First-principles data

Q: What does DFT (r2SCAN) give for rhombohedral ordered Ga$_{0.5}$Al$_{0.5}$BN$_2$ (R3m) (at 20 GPa)?
A: The calculated E$_g$ is 3.13 eV.

Q: What does M11 give for hexagonal molybdenum dinitride (P$\bar{6}$m2) (+2.25% biaxial strain in the (0001) plane, other dimensions held)?
A: The calculated E$_g$ is 4.86 eV.

Task: estimate the DFT (PBEsol) result for Ti3Rh (Pm-3n).
Answer: calculated E$_g$ 0.00 eV

Task: estimate the DFT (PBEsol) result for hexagonal ZrTi$_5$ (P$\bar{6}$2m) (on the lattice of Ti5Ta).
Answer: calculated E$_g$ 0.00 eV

Q: What does WC give for tetragonal In$_2$Pd (I4/mcm)?
A: The calculated E$_g$ is 0.00 eV.

Q: What does r²SCAN+D4 give for orthorhombic diantimony triselenide (-1% biaxial strain in the (010) plane)?
A: The calculated E$_g$ is 1.08 eV.
When unstrained Sb2Se3 (Pnma) is measured, the band gap is 1.2 eV (300 K).

Task: estimate the DFT (PBEsol) result for tetragonal Ru$_3$TaGe$_2$ (P4/mmm) (-0.8% uniaxial strain along [001]).
Answer: calculated E$_g$ 0.00 eV

Task: estimate the DFT-LDA result for Pb6Se5 (C2/m).
Answer: calculated E$_g$ 0.00 eV

Q: What does hybrid DFT (HSE06) give for cubic Mg$_2$GeSe$_4$ (Fd$\bar{3}$m)?
A: The calculated E$_g$ is 0.19 eV.
Experimentally, Mg2GeSe4 (orthorhombic, Pnma) has a band gap of 2.02 eV (single crystal).

Q: What does DFT (r2SCAN) give for trigonal ordered Hg$_{0.25}$Mg$_{0.75}$Se$_{0.75}$Te$_{0.25}$ (P3m1)?
A: The calculated E$_g$ is 0.99 eV.

Q: What does WC give for BaCa8AsP5 (P1)?
A: The calculated E$_g$ is 1.35 eV.

Task: estimate the M05 result for Mg2PbS3 (P-3m1) (+2% biaxial strain in the (0001) plane, other dimensions held).
Answer: calculated E$_g$ 2.71 eV

Task: estimate the hybrid DFT (HSE06) result for Pb5Se4Te (R3m) (on the lattice of Hg5Se4Te).
Answer: calculated E$_g$ 0.33 eV

Task: estimate the PBEsol+DMFT result for orthorhombic ordered TiW$_{0.5}$Mo$_{0.5}$SSe$_3$ (Pmm2) (-1% biaxial strain in the (010) plane).
Answer: calculated E$_g$ 0.00 eV

Task: estimate the hybrid DFT (HSE06) result for orthorhombic CdAg$_2$SiS$_2$Se$_2$ (Fmm2).
Answer: calculated E$_g$ 1.56 eV

Q: What does HISS give for orthorhombic Ga$_3$Ir$_3$TiHf$_2$Mg$_3$ (Imm2) (+3.6% biaxial strain in the (001) plane, other dimensions held)?
A: The calculated E$_g$ is 1.39 eV.

Task: estimate the DD-RSH-CAM result for rhombohedral AuCa$_2$O$_2$Br (R$\bar{3}$m) (-4.5% biaxial strain in the (0001) plane).
Answer: calculated E$_g$ 4.79 eV

Q: What does hybrid DFT (HSE06) give for Na3LiSr2O4 (Cm) (+2% biaxial strain in the (100) plane, other dimensions held)?
A: The calculated E$_g$ is 4.20 eV.

Q: What does hybrid DFT (HSE06) give for trigonal WSnS$_3$Se (P3m1)?
A: The calculated E$_g$ is 0.00 eV.

Q: What does hybrid DFT (HSE06) give for tetragonal InAgTi$_2$ (P4/mmm)?
A: The calculated E$_g$ is 0.00 eV.

Q: What does RS-DDH give for triclinic ordered Mg$_{0.5}$Cd$_{0.5}$Se$_{0.75}$S$_{0.25}$ (P1)?
A: The calculated E$_g$ is 2.46 eV.

Task: estimate the DFT (PBEsol) result for orthorhombic CuCsS (Cmcm) (+1.2% uniaxial strain along [010]).
Answer: calculated E$_g$ 1.46 eV

Q: What does DFT-LDA give for rhombohedral Sn$_3$Ni$_2$Cu$_4$Sb$_3$ (R32)?
A: The calculated E$_g$ is 0.00 eV.

Task: estimate the hybrid DFT (HSE06) result for scheelite-type SrMoO4 (I41/a).
Answer: calculated E$_g$ 5.22 eV

Q: What does hybrid DFT (HSE06) give for orthorhombic LiAuCa (Imm2) (at 1.5 GPa)?
A: The calculated E$_g$ is 0.00 eV.
In experiments on LiAuCa (Pnma) at ambient pressure, the band gap is 0 eV (metallic, no gap).

Q: What does hybrid DFT (HSE06) give for scheelite-type barium tungsten oxide (I4$_1$/a)?
A: The calculated E$_g$ is 6.42 eV.

Task: estimate the DFT (PBEsol) result for monoclinic gallium antimonate (C2/m).
Answer: calculated E$_g$ 1.38 eV

Q: What does evGW0@PBEsol give for Al6NP5 (Pmm2)?
A: The calculated E$_g$ is 1.31 eV.

Task: estimate the optB88-vdW result for A-type Y2O3 (P-3m1).
Answer: calculated E$_g$ 4.20 eV
When Y2O3 (Ia-3) is measured, the band gap is 5.6 eV (approximate value).

Task: estimate the DFT (r2SCAN) result for SrInZn2Ga (Imm2).
Answer: calculated E$_g$ 0.00 eV

Q: What does revPBE0 give for monoclinic ZnAg$_2$SiO$_4$ (Pc) (+1.5% biaxial strain in the (001) plane)?
A: The calculated E$_g$ is 3.03 eV.

Q: What does DFT-LDA give for cubic Pt$_2$B (Fm$\bar{3}$m)?
A: The calculated E$_g$ is 0.00 eV.